tetragonal Ba2PbHfO6 (P4/mmm) by DFT (PBE) → unit-cell parameter a 6.029 Å, lattice parameter c 4.276 Å
orthorhombic lead(II) selenide (PbSe) (Cmcm) by DFT-LDA → average volume per atom 27.3 Å^3/atom; vs observed: PbSe (Fm-3m): volume 28.71 Å³/atom (diffraction)
ScGaN2 (R-3m), Ge substituting for Ga, 1 in 7 by hybrid DFT (HSE06) → computed max. energy gap near E_F 2.546 eV, computed gap between the highest occupied and lowest unoccupied levels 0.000 eV
trigonal barium disilicide (P-3m1), neutral Si self-interstitial, supercell size: 54 atoms by r2SCAN+D4 → DOS within ~0.4 eV of E_F 0.321 states/eV per atom
monoclinic Cd3HgCl5Br3 (Cm), sheet, layer number N = 1 by PBE+D3(BJ) → average nearest-neighbor distance 2.700 Å, geometric thickness (center to center of the outermost atoms) 3.256 Å, unit-cell parameter a 3.925 Å, b 13.56 Å
monoclinic IrCoSi2 (P21) by PET-OMat-S (machine-learned potential) → E_form -0.57 eV per atom
GeSe, sheet, under +0.75% of biaxial strain in its plane by HSEsol → ionization potential (IP) 5.17 eV
SrPbTiSnO6 (F-43m) by DFT (PBEsol) (remark: doubtful) → conduction-band effective mass 0.77 m_0
monoclinic In2GaAs3(010) surface (Cc), film thickness 19.0 Å by vdW-DF-C09 (remark: doubtful: it includes the strain energy of another functional's geometry) → specific surface energy 0.71 J/m^2
rock-salt lead(II) telluride (Fm-3m), neutral Pb-site vacancy, Te-rich case, periodic cell with 32 atoms by DFT (PBE) (remark: doubtful) → ΔE_f 1.06 eV
Fe2CoNi (Cm), (010) surface, 5.0 Å film by DFT-LDA → magnetization M 1.96 Bohr magnetons per atom
rhombohedral ZnTlGaO4 (R3m) by DFT (PBEsol) → average volume per atom 12.2 Å^3/atom
monoclinic Ti2Ta2Si3Ge (Pm), Ga on the Ge site, 1 out of 4 by DFT (PBE) → substitutional energy 0.00 eV
famatinite Cu3SbS4 (I-42m), neutral Cu on the S site, pure-element reservoirs, 32-atom supercell by DFT (r2SCAN) → ΔE_f 2.02 eV
NiIn4 (Ccce) by MACE-MPA-0 (machine-learned potential) → average volume per atom 23.1 Å^3/atom
rhombohedral Ga3BP4 (R3m) by LAK → computed max. energy gap near E_F 1.210 eV, computed gap between the highest occupied and lowest unoccupied levels 1.210 eV
Nb (Im-3m), (001) surface, 11.4 Å film by DFT (PBE) (remark: doubtful: it includes the strain energy of another functional's geometry) → specific surface energy 2.39 J/m^2; vs observed: Nb (Im-3m): mean surface energy 2.1 J/m² (high temperature, printed temperature unit doubtful)
trigonal Sc5GaN6 (P-3m1), neutral interstitial F atom, pure-element reservoirs, 48-atom supercell by DFT (r2SCAN) (remark: doubtful) → ΔE_f -0.75 eV
tetragonal NaAgSc2Te2Se2 (P4/mmm), Mg on the Ag site, 1 out of 4 by DFT (PBE) → DOS within ~0.4 eV of E_F 0.265 states/eV per atom
rhombohedral germanium monotelluride(11-20) surface, film thickness 16.6 Å by DFT-LDA → E_vac − E_CBM 4.33 eV; vs observed: GeTe (R3m): electron affinity 4.2 eV (2e+20 carriers per cm³, from Al-Al2O3-GeTe junction, tunnelling)
hexagonal BaFe2S4 (P63), Co on the Fe site, 1 out of 8 by DFT (PBEsol) → computed gap between the highest occupied and lowest unoccupied levels 0.000 eV
tetragonal YBa2Cu3O6(101) surface, film thickness 7.4 Å by DFT (PBE) → specific surface energy 0.78 J/m^2
orthorhombic Pb6SeSTe4 (Cmmm) by GFN1-xTB (tight binding) → θ_D from the mean sound velocity 246.2 K
hexagonal close-packed osmium, substitutional Pt, 1 out of 36 by MACE-MPA-0 (machine-learned potential) → substitutional energy 0.30 eV